CdI2-type VCl2 (P-3m1): calculated and measured properties

Curie-Weiss temperature
- calculated, r²SCAN linear response: -246 K
- calculated, r²SCAN+U+rVV10: -221 K
- lab: -437 K